When Y3GeTe2 (P-3m1) is calculated with WC, the volume per atom is 27.3 Å³/atom.
When monoclinic AlIn2ScO6 (C2/m) is calculated with LDA, the volume per atom is 10.7 Å³/atom.
We ran r2SCAN on cubic GaCuAgIr (F-43m) and found that its volume per atom is 14.1 Å³/atom.
When monoclinic Sn2Se3 (C2/m) is calculated with HSE06+D3(BJ), the volume per atom is 24.5 Å³/atom.
We ran HSE06 on Rb3CuI2 (Immm) (+1% biaxial strain in the (001) plane) and found that its volume per atom is 51.2 Å³/atom.
We ran r2SCAN on tetragonal In3RuFe2 (P4/mmm) (remark: doubtful) and found that its volume per atom is 16.5 Å³/atom.
We ran r2SCAN on tetragonal ZnMg5O6 (P4/mmm) (+2% equibiaxial strain in (001)) and found that its volume per atom is 9.6 Å³/atom.
We ran PBEsol on monoclinic ordered In0.4Al0.6As0.8Sb0.2 (Cm) and found that its volume per atom is 26.0 Å³/atom.
When trigonal Bi2Mg2Ca (P-3m1) (+0.75% equibiaxial strain in (0001)) is calculated with PBEsol, the volume per atom is 29.8 Å³/atom. Measurements on unstrained Bi2Mg2Ca (P-3m1) find a volume of 29.76 Å³/atom (diffraction).
We ran MACE-MPA-0 (machine-learned potential) on monoclinic ThLi2Rb2O4 (C2/m) (+0.75% equibiaxial strain in (010)) and found that its volume per atom is 17.0 Å³/atom.
We ran PBEsol on rhombohedral SnPb3MgSe5 (R3m) and found that its volume per atom is 26.4 Å³/atom.
We ran r2SCAN on triclinic HgAg2GeTeSSe2 (P1) and found that its volume per atom is 26.9 Å³/atom.